Calculations on a rutile iridium(IV) oxide(100) slab (9.0 Å thick film) with PBE (remark: doubtful: it includes the strain energy of another functional's geometry) yield a surface formation energy of 2.1 J/m2.
Calculations on a neutral silver antisite on the zinc site (Ag(Zn)) in rhombohedral Ag1 Li6 Zn1 (space group R-3m) (pure-element reservoirs, 32-atom supercell) with r²SCAN+SOC (remark: doubtful: it includes the strain energy of another functional's geometry) yield a ΔEf of -0.1 eV.
Calculations on a neutral N vacancy (next to 6 W) in W3MoN4 (space group Cm) (24-atom cell) with PBE yield an average displacement of first-nearest-neighbor atoms away from the defect site of -0.027 Å and a max. displacement of host atoms of 0.043 Å.
With r2SCAN, we obtain for a rhombohedral Pb4 Sn1 Te5(11-20) slab (space group R-3m) (9.1 Å thick film) a mean nearest-neighbour distance of 3.038 Å, a geometric slab thickness excluding atomic radii of 7.186 Å and a shortest interatomic contact of 2.962 Å.
Calculations on A15 Mo3Pt (space group Pm-3n) with PBEsol yield an atomic volume of 15 Å³/atom. In the lab, Mo3Pt (Pm-3n) shows a volume of 15.50 Å³/atom (diffraction).
Calculations on a monoclinic Al3 N4 Y1(100) slab (space group C2/m) (9.9 Å thick film) with PBEsol yield a conduction band minimum below the vacuum level of 2.7 eV.
Calculations on a monoclinic Si2 Sn1(100) slab (space group C2/m) (18.5 Å layer with hydrogen surface passivation) with HSE06 yield a conduction band minimum below the vacuum level of 3.6 eV.
With r²SCANh+D4, we obtain for an α-anhydrous cadmium sulfate(100) slab (13.0 Å thick film) a theoretical lowest direct bandgap of 5.031 eV.